{"formula": "CsUF₆", "sg": "No. 148", "xc": "LDA+U", "remark": "doubtful", "B_0 [GPa]": 22}
{"formula": "Hf₂Nb₃CrN₆", "sg": "No. 156", "xc": "MACE-MPA-0 (machine-learned potential)", "B_0 [GPa]": 282}
{"formula": "RuIr3", "sg": "Pm-3m", "case": "on the lattice of FeIr3", "xc": "r²SCAN", "B_0 [GPa]": 397, "observed": "unstrained Ir0.75Ru0.25 (alloy, Fm-3m): bulk modulus 332 GPa (X-ray diffraction in a diamond anvil cell)"}
{"formula": "C4H6Se4", "sg": "P21/c", "case": "on the lattice of C4H6S4", "xc": "r²SCAN+D3(BJ)", "B_0 [GPa]": 25}
{"formula": "Ca₁₀N₄SeS₃", "sg": "No. 1", "xc": "HSE", "B_0 [GPa]": 63}
{"formula": "GdAgOSe", "sg": "No. 129", "xc": "r²SCAN", "B_0 [GPa]": 82}
{"formula": "Pt2ZnGa2", "sg": "P-3m1", "xc": "r²SCAN", "B_0 [GPa]": 156}
{"formula": "Li₂CdGeS₃Se", "sg": "No. 8", "xc": "PET-OMat-S (machine-learned potential)", "B_0 [GPa]": 38}
{"formula": "ZrTi₅AlSb₂", "sg": "No. 38", "xc": "PET-OMAD-S (machine-learned potential)", "B_0 [GPa]": 111}
{"formula": "Fe₃Mo", "sg": "No. 223", "case": "cell parameters taken from CrFe₃", "xc": "GGA-PBEsol", "B_0 [GPa]": 336}
{"formula": "LuYAl₆", "sg": "No. 123", "xc": "PET-OMAD-S (machine-learned potential)", "B_0 [GPa]": 71}
{"formula": "LaSeH", "sg": "No. 187", "xc": "MACE-MPA-0+D3(BJ) (machine-learned potential)", "B_0 [GPa]": 82}
{"formula": "HgMg3S3Te", "sg": "P3m1", "xc": "PET-MAD-S 1.6+D3(BJ) (machine-learned potential)", "B_0 [GPa]": 51}
{"formula": "YScO₄", "sg": "No. 8", "xc": "GGA-PBEsol", "B_0 [GPa]": 171}
{"formula": "Ag4Bi", "sg": "C2/m", "xc": "r²SCAN", "B_0 [GPa]": 81}
{"formula": "CuTl₅", "sg": "No. 123", "xc": "GGA-PBEsol", "B_0 [GPa]": 42}
{"formula": "Ca7Bi3O2", "sg": "I4/mmm", "case": "on the lattice of Sr7Bi3O2", "xc": "GGA-PBEsol", "B_0 [GPa]": 18}
{"formula": "Ca₂Al₂Te₅", "sg": "No. 164", "xc": "HSE06+D3", "B_0 [GPa]": 23}
{"formula": "K2MgGeS4", "sg": "I-42m", "xc": "BLYP+D3", "B_0 [GPa]": 25}
{"formula": "ZnGeO₃", "sg": "No. 38", "xc": "SOGGA", "B_0 [GPa]": 100}
{"formula": "YZn₂SbO₆", "sg": "No. 146", "xc": "GGA-PBEsol", "B_0 [GPa]": 152}
{"formula": "Ca2LaPt2PdGe3", "sg": "Amm2", "xc": "PET-OMat-S (machine-learned potential)", "B_0 [GPa]": 85}
{"formula": "CrPS₂", "sg": "No. 12", "xc": "GGA-PBEsol", "remark": "doubtful: it relaxed to a cell whose proportions differ from the given one's by over 8%", "B_0 [GPa]": 71}
{"formula": "NiPd5In4", "sg": "C2/m", "case": "on the lattice of NiAu5In4", "xc": "PET-OMat-S (machine-learned potential)", "B_0 [GPa]": 56}
{"formula": "Pt7Ni5", "sg": "Pmm2", "xc": "GGA-PBEsol", "B_0 [GPa]": 255}
{"formula": "CuAl₃In₂Se₈", "sg": "No. 81", "xc": "PET-OMat-S (machine-learned potential)", "B_0 [GPa]": 33}
{"formula": "Ru3Ge", "sg": "P63/mmc", "xc": "GGA-PBEsol", "B_0 [GPa]": 280}
{"formula": "MoWAl₁₀", "sg": "No. 149", "xc": "PET-OMat-S (machine-learned potential)", "B_0 [GPa]": 143}
{"formula": "C₆H₁₂AgN₂O₈", "sg": "No. 2", "xc": "r²SCAN+D3(BJ)", "B_0 [GPa]": 18}
{"formula": "PbGe2Se3", "sg": "P21/m", "xc": "PET-OMat-S (machine-learned potential)", "B_0 [GPa]": 18}
{"formula": "BiSb₅Te₉", "sg": "No. 156", "case": "cell parameters taken from InSb₅Te₉", "xc": "r²SCAN+D3(BJ)", "B_0 [GPa]": 36}
{"formula": "Ca₂Co₃Cd", "sg": "No. 166", "xc": "r²SCAN+rVV10", "B_0 [GPa]": 72}